{"formula": "MgCdF₄", "sg": "Cmmm", "case": "(010) in-plane biaxial strain of -1.5%", "xc": "DFT (LDA)", "remark": "without LO-TO splitting", "highest zone-center phonon frequency [cm⁻¹]": 557}
{"formula": "MgHg₃O₄", "sg": "Pm", "xc": "SevenNet-l3i5 (machine-learned potential)", "remark": "without LO-TO splitting", "highest zone-center phonon frequency [cm⁻¹]": 469}
{"formula": "molybdenum ditelluride (MoTe₂)", "case": "2D sheet, +0.5% equibiaxial in-plane strain", "xc": "DFT-PBEsol", "remark": "without LO-TO splitting", "highest zone-center phonon frequency [cm⁻¹]": 296}
{"formula": "zirconium silicon sulfide (ZrSiS)", "sg": "P4/nmm", "case": "(001) in-plane biaxial strain of -0.5%", "xc": "DFT (LDA)", "remark": "without LO-TO splitting", "highest zone-center phonon frequency [cm⁻¹]": 381, "expt.": "unstrained ZrSiS (tetragonal PbFCl-type, P4/nmm): highest zone-centre phonon = 347 cm⁻¹ (single crystal, 300 K, Raman spectroscopy)"}
{"formula": "CeRu₂Si₂", "sg": "I4/mmm", "xc": "DFT-PBEsol", "remark": "without LO-TO splitting", "highest zone-center phonon frequency [cm⁻¹]": 396}
{"formula": "SnSiO₄", "sg": "Cmmm", "xc": "DFT-PBE", "remark": "without LO-TO splitting", "highest zone-center phonon frequency [cm⁻¹]": 789}
{"formula": "HfWO₅", "sg": "I4mm", "xc": "PET-MAD-S 1.6 (machine-learned potential)", "remark": "without LO-TO splitting", "highest zone-center phonon frequency [cm⁻¹]": 1035}
{"formula": "MgHgS₂", "sg": "R3m", "xc": "DFT (LDA)", "remark": "without LO-TO splitting", "highest zone-center phonon frequency [cm⁻¹]": 341}
{"formula": "Rb2Te", "sg": "P63/mmc", "case": "at 3 GPa", "xc": "DFT (LDA)", "remark": "without LO-TO splitting", "highest zone-center phonon frequency [cm⁻¹]": 137}
{"formula": "BiSbSe₂Te", "sg": "R3m", "xc": "DFT (LDA)", "remark": "without LO-TO splitting", "highest zone-center phonon frequency [cm⁻¹]": 178, "expt.": "highest zone-centre phonon = 186.6 cm⁻¹ (5 K, polarised Raman scattering)"}
{"formula": "CsAu₃Se₂", "sg": "P3̄m1", "case": "(101̄0) in-plane biaxial strain of -2.25%", "xc": "DFT-r2SCAN", "remark": "without LO-TO splitting", "highest zone-center phonon frequency [cm⁻¹]": 240}
{"formula": "beta-indium monoselenide", "sg": "P6₃/mmc", "case": "(0001) in-plane biaxial strain of +1.5%", "xc": "MACE-MPA-0+D3(BJ) (machine-learned potential)", "remark": "without LO-TO splitting", "highest zone-center phonon frequency [cm⁻¹]": 214, "expt.": "unstrained InSe (P63/mmc): highest zone-centre phonon = 227 cm⁻¹ (micro-Raman at room temperature)"}